Simulation summary

[r2SCAN] cubic lutetia: enthalpy of formation = -3.84 eV atom⁻¹ [observed: formation enthalpy -1878 kJ/mol (C-type)]
[HSE06+D3] ReB2-type ruthenium diboride: enthalpy of formation = -0.36 eV atom⁻¹
[r2SCAN] intermetallic Hf₂Mn₃Ir (R-3m): enthalpy of formation = -0.49 eV atom⁻¹
[r2SCAN] TiNbRe2 (Fm-3m): enthalpy of formation = -0.44 eV atom⁻¹
[r2SCAN+U] niobium vanadium oxide NbVO₄ (I4₁md): enthalpy of formation = -2.83 eV atom⁻¹
[r2SCAN] ordered CaTa₀.₅Nb₀.₅O₂F (Ima2): enthalpy of formation = -3.31 eV atom⁻¹
[HSE06+D3] ordered CdGe₀.₅Si₀.₅P₂ (I-4): enthalpy of formation = -0.19 eV atom⁻¹
[r2SCAN] intermetallic Pt₄Zn₃Al (I4/mmm): enthalpy of formation = -0.75 eV atom⁻¹
[r2SCAN] osmium platinum phosphide OsPtP₄ (P2₁): enthalpy of formation = -0.63 eV atom⁻¹
[r2SCAN] gadolinia (Ia-3): enthalpy of formation = -3.72 eV atom⁻¹ [observed: formation enthalpy -1819.6 kJ/mol (298.15 K)]
[r2SCAN] intermetallic YMg₄Zr₃ (Im-3m): enthalpy of formation = 0.07 eV atom⁻¹
[r2SCAN] cesium copper oxide CsCu₃O₂ (P-3m1): enthalpy of formation = -0.82 eV atom⁻¹
[r2SCAN+rVV10] CrSiS3 (R-3): enthalpy of formation = -0.85 eV atom⁻¹
[r2SCAN] intermetallic FeZn₃ (Pm-3m): enthalpy of formation = -0.02 eV atom⁻¹
[r2SCAN] magnesium tantalum aluminum boride Mg₂TaAlB₈ (P6/mmm): enthalpy of formation = -0.35 eV atom⁻¹
[HSE06+D3] KGaSe2 (I-4m2): enthalpy of formation = -1.07 eV atom⁻¹
[r2SCAN] CoNi2 (P-3m1): enthalpy of formation = 0.00 eV atom⁻¹
[r2SCAN+rVV10] (ClO2)PF6 (C2/c): enthalpy of formation = -1.84 eV atom⁻¹
[HSE06] rock-salt barium oxide: enthalpy of formation = -2.56 eV atom⁻¹ [observed: formation enthalpy -553.5 kJ/mol]
[r2SCAN] fluorite-type lanthanum dihydride (Fm-3m): enthalpy of formation = -0.74 eV atom⁻¹ [observed: formation enthalpy -208 kJ/mol (roughly)]
[r2SCAN+U] thallium copper oxide Tl₃CuO₂ (P2₁/c): enthalpy of formation = -0.64 eV atom⁻¹
[PBEsol] Sc₂B₂N (R-3m): enthalpy of formation = -1.33 eV atom⁻¹
[r2SCAN] calcium metagermanate (Imma): enthalpy of formation = -2.46 eV atom⁻¹ [observed: CaGeO3 (triclinic, P-1): formation enthalpy -1285.3 kJ/mol (298 K)]
[r2SCAN] WCo2 (Cmcm), no spin: enthalpy of formation = 0.23 eV atom⁻¹